DFT results

According to PET-OMAD-S (machine-learned potential), cubic LaZn (Pm-3m, no. 221) has a formation energy of -0.35 eV atom⁻¹. Measurements on it find a formation enthalpy of -60 kJ/mol, or -0.311 eV per atom (give or take 0.053, at 298 K, by solution calorimetry in tin). According to PET-MAD-S 1.6 (machine-learned potential), tetragonal GaAl2AsN4 (I-42m, no. 121) has a formation energy of -0.58 eV atom⁻¹. According to DFT (PBE), TaRe (P4/nmm) (remark: doubtful: it includes the strain energy of another functional's geometry) has a formation energy of -0.16 eV atom⁻¹. According to DFT (PBE), BaV2H2 (P-3m1) has a formation energy of 0.43 eV atom⁻¹. At the PET-MAD-S 1.6 (machine-learned potential) level, tetragonal HfZrTi2N4 (I-4m2, no. 119) shows a formation energy of -1.93 eV atom⁻¹. At the PET-MAD-S 1.6 (machine-learned potential) level, cubic Ag3VSe4 (I-43m, no. 217) shows a formation energy of -0.26 eV atom⁻¹. According to DFT (LDA), rhombohedral Ga2PSb (R-3m, no. 166) has a formation energy of -0.03 eV atom⁻¹. At the DFT (r2SCAN) level, monoclinic LaYCu2O4 (P2/m, no. 10) shows a formation energy of -2.58 eV atom⁻¹. According to DFT (PBE), tetragonal TiAgGa2 (I-4m2, no. 119) has a formation energy of -0.16 eV atom⁻¹. According to PW91, hexagonal Zr2TaNbN4 (P-6m2, no. 187) has a formation energy of -1.41 eV atom⁻¹. According to DFT (PBEsol), BaSr3F8 (Pm-3m) has a formation energy of -3.94 eV atom⁻¹. At the DFT (PBEsol) level, rhombohedral ZrVC (R3m, no. 160) shows a formation energy of -0.48 eV atom⁻¹. According to DFT (LDA), trigonal BaPb2P2 (P-3m1, no. 164) has a formation energy of -0.37 eV atom⁻¹. According to RPBE, tetragonal TaRhRu2 (P4/mmm, no. 123) has a formation energy of -0.33 eV atom⁻¹. According to PW91, trigonal HfMoN (P3m1, no. 156) has a formation energy of -0.81 eV atom⁻¹. According to rSCAN, hexagonal MoAl2 (P6/mmm, no. 191) (remark: doubtful: it includes the strain energy of another functional's geometry) has a formation energy of -0.17 eV atom⁻¹.